DFT results

RPBE predicts that NaKCl₂ [P4/mmm] has a mean atomic volume of 30.8 A^3/atom.
vdW-DF2 predicts that GeSiO₄ [C222₁] has a mean atomic volume of 14.3 A^3/atom.
GGA-PBE predicts that CoAgAl2 [P4/mmm] has a mean atomic volume of 14.1 A^3/atom.
r²SCAN predicts that CdHg₄ZnSe₃Te₃ [Cm] has a mean atomic volume of 31.2 A^3/atom.
PET-OMat-S (machine-learned potential) gives Ga4AlBi5 [Imm2] a mean atomic volume of 33.8 A^3/atom.
GGA-PBEsol gives HfTi₂VO₈ [Pm] a mean atomic volume of 17.1 A^3/atom.
Experimentally, Ba2Ge (Pnma) has a volume of 38.42 Å³/atom (diffraction). PET-MAD-S 1.6 (machine-learned potential) gives Ba₂Ge [Pnma] a mean atomic volume of 38.9 A^3/atom.
When PbFCl (P4/nmm) is measured, the volume is 20.31 Å³/atom (diffraction). GGA-PBEsol predicts that matlockite (PbFCl) [P4/nmm] has a mean atomic volume of 19.8 A^3/atom.
PET-OMat-S (machine-learned potential) predicts that NiSnAs₂ [R3m] has a mean atomic volume of 23.4 A^3/atom.
In the lab, BaFe2As2 (I4/mmm) shows a volume of 20.43 Å³/atom (293 K, diffraction). r2SCAN+rVV10 predicts that Ba-122 (Ba122) has a mean atomic volume of 19.2 A^3/atom.
Measurements on La2CuO4 (Cmce) find a volume of 13.63 Å³/atom (diffraction). GGA-PBE gives T′-lanthanum cuprate a mean atomic volume of 14.6 A^3/atom.
r²SCAN predicts that Ni3PdPt2Si3 [Amm2] has a mean atomic volume of 13.0 A^3/atom.
PW91 predicts that AlInN₂ [P4̄m2] has a mean atomic volume of 13.1 A^3/atom.
rev-vdW-DF2 predicts that Pb₃Si₂C₃ [P3m1] has a mean atomic volume of 17.8 A^3/atom.
GGA-PBE predicts that Sc5InN6 [P2/m] has a mean atomic volume of 11.8 A^3/atom.
PET-MAD-S 1.6 (machine-learned potential) predicts that TaW [Cmmm] has a mean atomic volume of 16.9 A^3/atom.
GGA-PBEsol predicts that Hf5ZrNi3Pt3Ge6 [Pmm2] has a mean atomic volume of 17.7 A^3/atom.
revPBE+D3(BJ) gives CsKCd₂Cl₆ [Fm3̄m] a mean atomic volume of 29.3 A^3/atom.
In experiments on Bi2Se2Te (R-3m), the volume is 29.43 Å³/atom (diffraction). PET-OMat-S+D3(BJ) (machine-learned potential) gives skippenite (Bi₂Se₂Te) [R3̄m] a mean atomic volume of 30.1 A^3/atom.
Measurements on Ti (Im-3m) find a volume of 17.68 Å³/atom (298 K, diffraction). EAM (force field) gives β-titanium a mean atomic volume of 17.8 A^3/atom.
Experimentally, LuVO4 (I41/amd) has a volume of 12.80 Å³/atom (298 K, diffraction). r²SCAN predicts that scheelite-type LuVO4 [I41/a] has a mean atomic volume of 11.4 A^3/atom.
PBE+D3(BJ) predicts that WSSe [R3m] has a mean atomic volume of 18.5 A^3/atom.
GGA-PBEsol predicts that Ca₂Si₂AsP₂Br₃ [Cm] has a mean atomic volume of 25.7 A^3/atom.
Experiment gives SrSnO3 (Pnma) a volume of 13.07 Å³/atom (diffraction). MACE-MPA-0+D3(BJ) (machine-learned potential) gives orthorhombic SrSnO3 [Pnma] a mean atomic volume of 13.4 A^3/atom.
GGA-PBE predicts that In₄Sb₃As [P4̄3m] has a mean atomic volume of 35.1 A^3/atom.
r2SCAN+D3(BJ)-ATM gives CdZnO₂ [R3m] a mean atomic volume of 13.8 A^3/atom.
PBE+D3 gives CdHgSSe [R3m] a mean atomic volume of 27.7 A^3/atom.
GGA-PBE predicts that L1₀-ordered AuAg has a mean atomic volume of 17.9 A^3/atom.
PET-MAD-S 1.6 (machine-learned potential) predicts that HgZnSe₂ [R3m] has a mean atomic volume of 26.1 A^3/atom.
In experiments on TlF3 (Pnma), the volume is 12.40 Å³/atom (diffraction). PW91 predicts that TlF3 [R-3c] has a mean atomic volume of 17.1 A^3/atom.
r²SCAN predicts that Nb₂AsN [Pc] has a mean atomic volume of 15.4 A^3/atom.
MACE-MPA-0+D3(BJ) (machine-learned potential) gives Mg₂CdZnO₄ [P3m1] a mean atomic volume of 13.0 A^3/atom.